Computed values

| crystal | space group | system | method | remark | volume [Å³ per atom] | expt. |
|---|---|---|---|---|---|---|
| fcc Fe | - | - | BLYP | not the ground state; doubtful: the cell isn't fully relaxed | 11 | volume = 11.58 Å³/atom (diffraction) |
| Zn4SSe2Te | Pmm2 | -2% uniaxial strain along [100] | MACE-MPA-0 (machine-learned potential) | - | 24 | - |
| MgZnO2 | P3m1 | -1% biaxial strain in the (0001) plane | rigid-ion Morse (force field) | - | 12 | - |
| Ga8P3NAs4 | R3m | - | r²SCAN+D4 | - | 20 | - |
| PdCoGeSi | Pm | - | PET-OMat-S (machine-learned potential) | - | 14 | - |
| CuPt-ordered InAlP2 | R3m | P = 0.5 GPa | MACE-MPA-0 (machine-learned potential) | - | 23 | - |
| ZnCl2 | R-3m | - | PBE+D3(BJ) | - | 21 | ZnCl2 (P21/c): volume = 25.33 Å³/atom (diffraction) |
| CoNi3Si4 | R3 | -1.5% biaxial strain in the (0001) plane | PBEsol | - | 11 | - |